NaSnP [No. 186] was studied in PBEsol on HSE06 bands + SOC (remark: doubtful), where its electron mobility at 300 K (in the basal plane) equals 264.4 cm²/(V s).

GaBP₂ [No. 115] (at p = 4 GPa) was studied in PBEsol on HSE06 bands + SOC (remark: doubtful), where its electron mobility at 300 K (in the basal plane) equals 1142 cm²/(V s) and its hole mobility at 300 K (along c) equals 974.3 cm²/(V s).

2H-molybdenum(IV) telluride was studied in PBEsol on HSE06 bands + SOC, where its electron mobility at 300 K (in the basal plane) equals 143.9 cm²/(V s), its electron mobility at 300 K (along c) equals 157.6 cm²/(V s), its electron mobility at 300 K (along the stress) equals 143.9 cm²/(V s), its electron mobility at 300 K (across the stress, on average) equals 150.8 cm²/(V s), its hole mobility at 300 K (mean over directions) equals 94.08 cm²/(V s) and its hole mobility at 300 K (in the basal plane) equals 115.9 cm²/(V s).

TiSiC₂ [No. 115] was studied in PBEsol on HSE06 bands + SOC (remark: doubtful), where its electron mobility at 300 K (in the basal plane) equals 630.5 cm²/(V s) and its electron mobility at 300 K (along the stress) equals 630.5 cm²/(V s).

2H-tungsten(IV) selenide [No. 194] (at p = 4.5 GPa) was studied in PBEsol on HSE06 bands + SOC, where its electron mobility at 300 K (in the basal plane) equals 300.7 cm²/(V s), its hole mobility at 300 K (mean over directions) equals 686.3 cm²/(V s), its hole mobility at 300 K (in the basal plane) equals 841.2 cm²/(V s) and its hole mobility at 300 K (along c) equals 376.3 cm²/(V s). Experiment gives WSe2 (2H, P63/mmc) an electron mobility of 100 cm²/(V s) (in the basal plane, Hall mobility, n-type). Experiment gives WSe2 (P63/mmc) a hole mobility of 200 cm²/(V s) (single crystal, 1e+17 carriers per cm³, p-type, as-grown), a hole mobility of 178 cm²/(V s) (4.3e+16 carriers per cm³, in the basal plane, 295 K, Hall mobility, van der Pauw Hall effect) and a hole mobility of 80 cm²/(V s) (1e+16 carriers per cm³, 295 K, Hall mobility, Hall coefficient and conductivity).